We ran WC on Na3P (space group Pm-3m) and found that its bulk modulus B$_{0}$ is 14 GPa. Measurements on Na3P (hexagonal Na3As-type, P63/mmc) find a bulk modulus of 26.5 GPa (powder, 300 K, XRD pressure-volume data). When ordered In$_{0.8}$Ga$_{0.2}$N (space group I-4) (ε$_{biax}$ = +2.4% in the (001) plane) is calculated with DFT (r2SCAN), the a-axis lattice constant is 7.919 Å, the lattice parameter c is 4.745 Å, the theoretical density is 6.687 g/cm³, the mean nearest-neighbour distance is 2.069 Å, the smallest first-neighbour distance of nitrogen is 1.977 Å and the largest N–ligand distance in the first coordination shell is 2.183 Å. When ordered In$_{0.4}$Ga$_{0.6}$P$_{0.6}$Sb$_{0.4}$ (space group R3m) is calculated with DFT (r2SCAN), the volume is 25.8 Å³ per atom. We ran PET-OMat-S (machine-learned potential) on Sb4GaAs5 (space group I-4) and found that its C$_{11}$ is 17.27 GPa, its C$_{12}$ is 52.71 GPa, its C$_{13}$ is 24.10 GPa, its C$_{33}$ is 68.20 GPa and its C$_{44}$ is 11.55 GPa. When Ag$_{3}$Be$_{2}$F$_{7}$ (space group I4/mmm) (pressurized to 16 GPa) is calculated with DFT (r2SCAN), the a-axis lattice constant is 3.442 Å, the lattice parameter c is 19.07 Å, the theoretical density is 6.976 g/cm³, the mean nearest-neighbour distance is 1.879 Å and the average distance from the Be site to its 6 nearest neighbors is 1.733 Å. When MnFe$_{4}$Co$_{2}$Pt (space group I4/mmm) is calculated with DFT (PBEsol), the magnetic moment is 2.20 μB/atom. When Fe$_{2}$Pd$_{3}$Pt$_{2}$Ni (space group Pmm2) is calculated with EAM (force field), the lowest zone-centre optic mode frequency (negative when imaginary) is 75.47 1/cm. When ordered In$_{0.75}$Ga$_{0.25}$P$_{0.75}$As$_{0.25}$ (space group Amm2) is calculated with sX-LDA, the calculated E$_{g}$^dir is 0.522 eV. We ran DFT (PBEsol) on BaGaBO$_{4}$ (space group Pnma) and found that its calculated E$_{g}$^dir is 3.758 eV. We ran hybrid DFT (HSE06) on MgAg$_{2}$ZrSe$_{4}$ (space group I-4) and found that its a-axis lattice constant is 6.096 Å, its lattice parameter c is 11.93 Å, its theoretical density is 4.846 g/cm³, its mean nearest-neighbour distance is 2.581 Å, its smallest first-neighbour distance of zirconium is 2.540 Å and its largest Zr–ligand distance in the first coordination shell is 2.540 Å. We ran AM05 on Cu$_{6}$Sn (space group R-3m) and found that its density of states N(E) averaged over approximately E$_{F}$ ± 0.2 eV is 0.290 states/eV per atom. We ran SCAN+rVV10 on F (elemental fluorine) (space group Pbca) and found that its average electron effective mass is 3.33 m₀. We ran PET-MAD-S 1.6+D3(BJ) (machine-learned potential) on BaScLiTe$_{3}$ (space group P2$_{1}$/m) and found that its volume is 31.1 Å³ per atom. When C$_{5}$H$_{8}$BrIN$_{2}$OSe (space group P-1) is calculated with r2SCAN+D3(BJ), the volume is 13.3 Å³ per atom. When Rb$_{2}$TeBr$_{2}$Cl$_{2}$I$_{2}$ (space group C2/m) (-4.5% axial strain in the [010] direction) is calculated with hybrid DFT (HSE06) (remark: doubtful), the average electron effective mass is 0.52 m₀. We ran PET-OMat-S (machine-learned potential) on ordered In$_{0.25}$Al$_{0.75}$Sb$_{0.25}$As$_{0.75}$ (space group P3m1) and found that its bulk modulus B$_{0}$ is 55 GPa. When Ni2PdCu6Sn3 (space group Imm2) (at 20 GPa) is calculated with DFT (PBEsol), the calculated bandgap is 0.00 eV. When Co$_{3}$Al$_{2}$ (space group P4/mmm) (ε$_{biax}$ = +0.5% in the (001) plane) is calculated with DFT (PBEsol), the volume is 11.2 Å³ per atom. When CuIn$_{3}$P$_{2}$Te$_{2}$ (space group P-4m2) is calculated with DFT-LDA (remark: without LO-TO splitting), the highest-frequency Γ mode without LO–TO splitting is 313 1/cm. We ran DD-r2SCANH on C$_{16}$H$_{11}$IO (space group P1) and found that its calculated bandgap is 4.17 eV. When KInCl$_{3}$ (space group R3) is calculated with WC, the ΔE$_{f}$ is -1.57 eV/atom. When Ta$_{2}$MoO$_{8}$ (space group Cmmm) is calculated with PET-OMAD-S (machine-learned potential), the lowest zone-centre optic mode frequency (negative when imaginary) is -353.1 1/cm. When V$_{6}$MnCo (space group Amm2) is calculated with HISS, the calculated bandgap is 0.00 eV. We ran vdW-DF on WSn$_{2}$S$_{4}$Se$_{2}$ (space group C2/m) and found that its density of states N(E) averaged over approximately E$_{F}$ ± 0.2 eV is 0.478 states/eV per atom. When CdZn$_{5}$Se$_{2}$Te$_{4}$ (space group P3m1) (using the MgZn$_{5}$Se$_{2}$Te$_{4}$ cell parameters) is calculated with DFT (PBEsol) (remark: doubtful: the gap is so narrow that the bands may be inverted), the average electron effective mass is 0.08 m₀. When a 2D sheet of Ge$_{2}$Bi$_{2}$Se$_{5}$ is calculated with DFT (r2SCAN), the electron affinity is 4.76 eV. We ran DFT (r2SCAN) on RhZn$_{2}$Ga (space group P2$_{1}$/m) (ε$_{biax}$ = +0.5% in the (001) plane) and found that its volume is 14.1 Å³ per atom. When Rh7Ni5 (space group Pmm2) is calculated with DFT (PBEsol), the theoretical density is 11.34 g/cm³, the mean nearest-neighbour distance is 2.538 Å, the a-axis lattice constant is 2.632 Å, the lattice constant b is 7.845 Å, the lattice parameter c is 7.188 Å and the average distance from the Rh site to its 12 nearest neighbors is 2.611 Å. When C$_{4}$H$_{12}$Cl$_{2}$CuN$_{20}$ (space group P4nc) is calculated with r2SCAN+D3(BJ)-ATM, the magnetic moment is 0.03 μB/atom. When La2Au6Tl (space group P-3m1) is calculated with hybrid DFT (HSE06), the C$_{33}$ is 129.2 GPa, the C$_{44}$ is 33.92 GPa, the Poisson's ratio ν$_{H}$ in the Hill approximation is 0.402, the longitudinal wave speed c$_{L}$ in a polycrystal is 2.860 km/s, the speed of sound (shear waves, polycrystal) is 1.159 km/s and the Debye temperature from elastic constants is 137.2 K. When Pt$_{2}$In$_{3}$ (space group P-3m1) (-4.5% axial strain in the [0001] direction) is calculated with vdW-DF-cx, the density of states N(E) averaged over approximately E$_{F}$ ± 0.2 eV is 0.242 states/eV per atom and the uniaxial stress (tension positive) is -8.090 GPa. We ran DFT (PBEsol) on IrCo$_{5}$Ni (space group Cmmm) and found that its a-axis lattice constant is 3.550 Å, its lattice constant b is 24.50 Å, its lattice parameter c is 3.529 Å, its theoretical density is 11.81 g/cm³, its mean nearest-neighbour distance is 2.454 Å and its smallest first-neighbour distance of cobalt is 2.419 Å.